1. spinel CdCr2O4 (Fd-3m): vdW-DF-cx spin magnetic moment of Cr 2.36 Bohr magnetons
2. MgAl2O4 spinel (Fd-3m): LDA electronic dielectric constant 3.08 [experiment: electronic permittivity = 3 (from n squared)]
3. Br4Ti (Pa-3, cubic): vdW-DF-cx lattice parameter a 11.252 Å [experiment: a = 11.27 Å (D1_1 (SnI4 type), diffraction)]
4. spinel MnO4V2: rev-vdW-DF2 incompressibility 171 GPa
5. Al2Fe3Si4 (Cmcm, orthorhombic): BEEF-vdW magnetic moment per atom 0.0 μB/atom
6. CdS4Yb2 thiospinel: r2SCAN mean atomic volume 25 Å3/atom [experiment: volume = 24.24 Å³/atom (diffraction)]
7. CuSO4·5H2O (P-1, triclinic): AM05 calculated direct gap Eg^dir 0.71 eV
8. millerite (NiS): vdW-DF-cx magnetic moment per atom 0.0 μB/atom
9. F4LiLu (I4_1/a, tetragonal): HSE06+D3 heat of formation -3.9 eV/atom
10. rock-salt HfN (Fm-3m): vdW-DF2 lattice parameter a 4.632 Å [experiment: a = 4.54 Å (rock-salt)]
11. Ag5IO6 (R-3c, rhombohedral): PBE0 mean atomic volume 14 Å3/atom [experiment: volume = 13.63 Å³/atom (diffraction)]
12. fluorite-type AuGa2: optB86b-vdW lattice parameter a 6.164 Å [experiment: a = 6.08 Å (fluorite, 298 K)]
13. CdO (Fm-3m, cubic): r2SCAN0 mean atomic volume 13 Å3/atom [experiment: volume = 12.94 Å³/atom (diffraction)]
14. C15 HfV2: r2SCAN+rVV10 cohesive energy 5.48 eV/atom
15. rhombohedral CsGeCl3 (R3m): PBE heat of formation -1.4 eV/atom
16. CaTi2O4-type Cr2MgO4: HSEsol mean atomic volume 9 Å3/atom [experiment: Cr2MgO4 (Fd-3m): volume = 10.33 Å³/atom (diffraction)]
17. CdSb (Pbca, orthorhombic): revPBE incompressibility 35 GPa
18. antifluorite K2S, geometry: r2SCAN-rVV10: r2SCANh calculated direct gap Eg^dir 3.58 eV
19. P2S8Zn3 (P-4n2, tetragonal): optB86b-vdW mean atomic volume 21 Å3/atom [experiment: volume = 21.31 Å³/atom (diffraction)]
20. AlB2-type CrB2 (P6/mmm): r2SCAN+D3 heat of formation -0.4 eV/atom [experiment: formation enthalpy = -0.448 eV/atom (C32, hexagonal)]
21. rock-salt LaS (Fm-3m): HSE06+D3 heat of formation -2.5 eV/atom [experiment: formation enthalpy = -2.36 eV/atom (298 K)]
22. Bi12GeO20 (I23, cubic), r2SCAN-optimized structure: HSE06 with spin-orbit coupling calculated energy band gap 3.3 eV [experiment: optical gap = 3.0 eV (absorption edge, approximate)]
23. K2SiO3 (P21/c): PET-OMat (a learned potential that was trained on PBE), at its own relaxed structure and not DFT's heat of formation -2.3 eV/atom [experiment: K2SiO3 (phase not stated): formation enthalpy = -365.9 kcal/mol (298 K)]
24. terbium iron garnet (Fe5O12Tb3): PBEsol lattice parameter a 12.268 Å [experiment: a = 12.45 Å (garnet)]